First-principles data

HSE06+D3 gives CdSiP2 (cadmium silicon diphosphide) (I-42d) a net moment of 0.00 μB/atom. r²SCAN+rVV10 gives ZrSnO4 (P2/c) an electrons' distance to the next band at their edge of 0.75 eV, a holes' least distance to the next band, among the states near their edge of 0.00 eV, a hole mass in the lightest direction of 2.23 mₑ, a hole mass in the heaviest direction of 3.76 mₑ, a distance from the holes' edge to the other spin's of 0.00 eV and a holes' distance to the next band at their edge of 0.22 eV. r²SCAN+rVV10 gives BiHg4Se2Cl5 (P21/c) a volume of 28.8 Å³/atom. DFT-r2SCAN predicts that MgBe2N2 (P-3m1) has a volume of 7.6 Å³/atom. Measurements on MgBe2N2 (P-3m1) find a volume of 7.70 Å³/atom (diffraction). r²SCAN+D4 gives Bi4TeSe2 (R-3m) an energy of formation of -0.25 eV/atom. DFT-r2SCAN predicts that the (0001) face of VB (vanadium monoboride) (R-3m) has a work function of 4.77 eV. DFT-r2SCAN predicts that Co3Ga4 (R-3m) has a density of 8.41 g/cm³, an energy above competing phases of 34 meV/atom, a cohesive energy of 3.81 eV/atom and a states at Fermi level of 0.62 per eV per atom. HSE06, as a correction to r²SCAN+rVV10 predicts that the (110) surface of AlSb (F-43m) (against: CdTe) has an ionisation energy by HSE06 of 5.16 eV and an electron affinity by HSE06 of 3.46 eV. Experiment gives it an ionisation energy of 5.22 eV (single crystal, (110) face, 2e+17 carriers per cm³, 300 K, p-type, photoemission threshold) and an electron affinity of 3.65 eV (single crystal, (110) face, photoelectric threshold minus gap). DFT-PBEsol gives Nd2Ni12P7 (P-6) a shear modulus of 82 GPa and a Young's modulus of 214 GPa. r²SCAN+rVV10 gives the (10-13) face of La2YO3 (P-3m1) a work function of 2.89 eV. DFT-r2SCAN gives Ag8Cd16PtAl7O32 (Cm) (remark: the magnetic order is undecided) a net moment of 0.02 μB/atom. DFT-r2SCAN predicts that a neutral missing O atom in ScNb2O6 (P21/c) has a change of the net moment by a vacancy of -4.97 μB.